hybrid DFT (HSE06) gives CaPo in P6_3/mmc a calculated least direct gap of 2.40 eV.
hybrid DFT (HSE06) gives TaCaBaN3 in C2/c a calculated least direct gap of 3.08 eV.
hybrid DFT (HSE06) gives GaNaK2Sb2 in Ibam a calculated least direct gap of 1.19 eV.
hybrid DFT (HSE06) gives SnGa2ZnAs4 in I-42m a calculated least direct gap of 1.03 eV.
r2SCAN+rVV10 predicts that cinnabar (HgS) in P3_121 has a calculated least direct gap of 1.68 eV. Experiment gives it a band gap of 2.0 eV (red form).
hybrid DFT (HSE06) gives TiSc2O5 in Cmcm a calculated least direct gap of 5.01 eV.
hybrid DFT (HSE06) predicts that In4Na16SiTe12 in I23 has a calculated least direct gap of 2.02 eV, a density of 3.95 g/cm³ and an energy above competing phases of 50 meV/atom.
hybrid DFT (HSE06) predicts that SnZrO4 in Pca2_1 has a calculated least direct gap of 4.66 eV.
hybrid DFT (HSE06) predicts that Ga3Ir3NbTa2Li3 in P3m1 has a calculated least direct gap of 1.66 eV and a calculated band gap with spin-orbit coupling of 1.25 eV.
hybrid DFT (HSE06) predicts that Zn2Ag2Se3 in I-4m2 has a calculated least direct gap of 0.78 eV.
hybrid DFT (HSE06) gives AlH2SICl2 in P2_1 a calculated least direct gap of 5.39 eV.
hybrid DFT (HSE06) gives Na2KPO4 in Pmn2_1 a calculated least direct gap of 6.07 eV.
hybrid DFT (HSE06) predicts that La4As2O4S5 in P1 has a calculated least direct gap of 2.09 eV.
hybrid DFT (HSE06) predicts that CuLi2As in F-43m has a calculated least direct gap of 1.45 eV.
hybrid DFT (HSE06) gives delafossite InCuO2 a calculated least direct gap of 2.67 eV and a calculated band gap with spin-orbit coupling of 1.72 eV.
DFT (r2SCAN) gives BaO in P63/mmc a calculated least direct gap of 2.53 eV. In experiments on BaO (NaCl type, Fm-3m), the smallest direct gap is 3.98 eV (single crystal, 2 K, direct gap at X point).
hybrid DFT (HSE06) gives ScPrO3 in Pnma (remark: 4f levels left out) a calculated least direct gap of 6.09 eV. Measurements on it find a band gap of 4.74 eV.
r2SCANh gives Ga2InN3 in Cc a calculated least direct gap of 2.04 eV, a calculated band gap with spin-orbit coupling of 2.04 eV and an energy above competing phases of 30 meV/atom.
hybrid DFT (HSE06) predicts that Be2NOF5 in P212121 has a calculated least direct gap of 5.64 eV.
hybrid DFT (HSE06) predicts that (NO)(PF5)(PF6) in P1 has a calculated least direct gap of 4.87 eV.
HSEsol predicts that Hf4Ba5S13 in I4/mmm has a calculated least direct gap of 1.62 eV, a calculated band gap with spin-orbit coupling of 1.24 eV, a density of 5.49 g/cm³ and an energy above competing phases of 19 meV/atom.
hybrid DFT (HSE06) predicts that CaLaCrO4F3 in Cc has a calculated least direct gap of 4.36 eV.
r2SCAN+rVV10 gives wurtzite CdS a calculated least direct gap of 1.61 eV. In experiments on it, the band gap is 2.42 eV (hexagonal).
DFT (r2SCAN) gives Zr3Ru5SiSb2 in P3m1 a calculated least direct gap of 0.74 eV.
hybrid DFT (HSE06) gives SnSbTe3 in R-3 a calculated least direct gap of 0.60 eV, a density of 5.67 g/cm³ and an energy above competing phases of 50 meV/atom.
hybrid DFT (HSE06) predicts that SbBO4 in I4_1/amd has a calculated least direct gap of 3.56 eV and a calculated band gap with spin-orbit coupling of 3.53 eV.
hybrid DFT (HSE06) predicts that Y2Ge2O7 in C2/m has a calculated least direct gap of 5.93 eV.
hybrid DFT (HSE06) gives In2SiCl6 in Fm-3m a calculated least direct gap of 3.76 eV and a calculated band gap with spin-orbit coupling of 2.93 eV.
hybrid DFT (HSE06) gives CsMnP in P4/nmm a calculated least direct gap of 1.54 eV.
hybrid DFT (HSE06) gives WZnN2 in P6_3mc a calculated least direct gap of 1.97 eV, a density of 11.03 g/cm³ and an energy above competing phases of 15 meV/atom.
hybrid DFT (HSE06) gives columbite-type SnO2 a calculated least direct gap of 3.13 eV and a calculated band gap with spin-orbit coupling of 3.14 eV. When SnO2 (Pbcn) is measured, the band gap is 3.74 eV (film, optical transmission).
hybrid DFT (HSE06) gives Be4Ac3SmO10 in P1 (remark: 4f levels left out) a calculated least direct gap of 5.87 eV and a calculated band gap with spin-orbit coupling of 5.82 eV.